formula & space group & case & theory & mean atomic volume [Å³ per atom] & experiment \\
\hline
β-brass (CuZn) & - & at 8 gigapascals & PBE+D3 & 11.8 & CuZn (Pm-3m) at ambient pressure: volume = 12.77 Å³/atom (diffraction) \\
NbW$_{2}$ & I4/mmm, tetragonal & - & PET-MAD-S 1.6 (machine-learned potential) & 16.6 & - \\
AlBP$_{2}$ & P-4m2, tetragonal & - & PET-OMAD-S (machine-learned potential) & 15.7 & - \\
Ta & Im-3m & - & DFT-r2SCAN & 18.1 & volume = 18.01 Å³/atom (diffraction) \\
γ-titanium aluminide & P4/mmm, tetragonal & -1% uniaxial strain parallel to [110] & DFT (LDA) & 15.3 & - \\
alpha-quartz silica & - & - & non-SCC DFTB (tight binding) & 12.3 & volume = 12.56 Å³/atom (diffraction) \\
Heusler TiCu$_{2}$In & - & - & DFT (LDA) & 14.1 & volume = 15.05 Å³/atom (diffraction) \\
zinc telluride & - & - & DFT-PBE & 29.3 & volume = 28.22 Å³/atom (diffraction) \\